Simulation summary

## ZrTa2SnSe8 (P2/m), -1% uniaxial strain along [010]
r²SCAN+rVV10 results
maximum first-shell Zr–neighbour separation r_max: 2.689 Å
mean transverse normal strain: 0.216 %

## Co4Ru5 (I4/mmm)
PBEsol results
atomic volume: 12.0 Å³ per atom

## NaCdF3 (Pm-3m)
HSE06 results
computed bandgap energy: 4.50 eV

## selenium dioxide (P42/mbc), -3.6% uniaxial deformation along [100]
M11-L results
median optical excitation energy: 7.717 eV

## Au2CdGeS4 (Pmn21), -1.6% equibiaxial strain in (100)
HSE06 results
computed smallest valence-to-conduction band gap at the same k-point: 2.275 eV

## Cs2PbZn2S4 (C2/m)
PET-OMat-S (machine-learned potential) results
lowest zone-center optical phonon frequency (negative if imaginary): 38.75 cm^-1

## Hf5Ge3 (P63/mcm)
PBEsol results
atomic volume: 18.5 Å³ per atom

## niobium diphosphide (C2/m), +3% equibiaxial strain in (001)
optB88-vdW results
E_strain: 23.89 meV atom⁻¹
half-trace of the in-plane stress tensor (compression negative): 7.603 GPa

## Cd2N (Pbcn)
PBEsol results
density of electronic states g(E) within roughly 0.4 eV on either side of the Fermi level: 0.357 states/eV per atom

## LaLuCu2O5 (Cm)
PBEsol+DMFT results
largest long-lived d-shell local moment in the paramagnetic state: 0.390 Bohr magnetons
max. instantaneous d moment: 0.908 Bohr magnetons
quasiparticle mass enhancement 1/Z: 1.861

## RuPdPt6Ge4 (Pm)
rev-vdW-DF2 results
density of electronic states g(E) within roughly 0.4 eV on either side of the Fermi level: 0.322 states/eV per atom

## Ba2LiO2F (R-3m)
r²SCAN+rVV10 results
E_f: -2.84 eV atom⁻¹

## CrAl8 (I4/mmm)
LDA results
density of electronic states g(E) within roughly 0.2 eV on either side of the Fermi level: 0.577 states/eV per atom
spin polarization near E_F: -6.41 %
largest single-site spin moment (m_max): 1.821 Bohr magnetons

## La4Zn2Al (R-3m)
r²SCAN+SOC results
E_f: -0.24 eV atom⁻¹

## tin(II) telluride (Pnma)
rev-vdW-DF2 results
atomic volume: 32.1 Å³ per atom
observed: SnTe (Fm-3m): volume 31.11 Å³/atom (diffraction)

## cubic calcium metasilicate perovskite (Pm-3m)
RPA@r²SCAN results
E_f: -3.12 eV atom⁻¹
observed: CaSiO3 (P-1): formation enthalpy -1635 kJ/mol (298 K, Kubaschewski's thermochemical tables)

## Ru3CuAl4 (Pmmm)
PBEsol results
computed bandgap energy: 0.00 eV

## CrWN2 (R3m), spins up-up-down
r²SCAN-L results
density of electronic states g(E) within roughly 0.4 eV on either side of the Fermi level: 0.434 states/eV per atom
spin polarization near E_F: -15.84 %
largest single-site spin moment (m_max): 2.822 Bohr magnetons

## MnP-type ZrTe (Pnma), +4.5% shear strain between [010] and [001]
r2SCAN results
density of electronic states g(E) within roughly 0.2 eV on either side of the Fermi level: 0.397 states/eV per atom
E_strain: 7.756 meV atom⁻¹
shearing stress: 2.213 GPa

## C4Cl3CoO4Si (R3)
rVV10 results
single-crystal elastic constant C33: 28.51 GPa
single-crystal elastic constant C44: 4.74 GPa
ν_VRH: 0.337

## palladium diselenide (Pa-3), [110]–[001] shear strain: +3.6%
PBEsol+D3(BJ)-ATM results
E_strain: 1.215 meV atom⁻¹
shearing stress: 0.785 GPa

## PtCu3 (Pmm2)
TASK results
density of electronic states g(E) within roughly 0.2 eV on either side of the Fermi level: 0.304 states/eV per atom
average v_F: 7.106 10⁵ m/s

## silicon (C2/m), +1.2% equibiaxial strain in (010)
PBEsol results
lowest zone-center optical phonon frequency (negative if imaginary): 75.50 cm^-1

## CsScCdF6 (P312)
LDA results
E_f: -3.51 eV atom⁻¹